## BaBiFS₂ in P4/nmm
SevenNet-l3i5 (machine-learned potential) results
mean atomic volume: 25.4 Å3/atom

## magnesium silicide (Mg₂Si) in Fm-3m
GGA-PBEsol results
mean atomic volume: 21.1 Å3/atom
experimental value: volume = 21.22 Å³/atom (diffraction)

## BiGaO₄ in Cmmm
GGA-PBEsol results
mean atomic volume: 11.9 Å3/atom

## TaMnCoGa in F-43m
r2SCAN+rVV10 results
mean atomic volume: 12.7 Å3/atom

## IrPtSi in P4/nmm
SevenNet-l3i5 (machine-learned potential) results
mean atomic volume: 15.1 Å3/atom

## SiTi₂ in P-62m
MACE-MPA-0 (machine-learned potential) results
mean atomic volume: 15.6 Å3/atom

## C₅Ta₂VW₂ in I4/mmm
r²SCAN results
mean atomic volume: 10.4 Å3/atom

## hexagonal Na3P in P63/mmc
r²SCAN results
mean atomic volume: 22.9 Å3/atom
experimental value: volume = 23.32 Å³/atom (165 K, diffraction)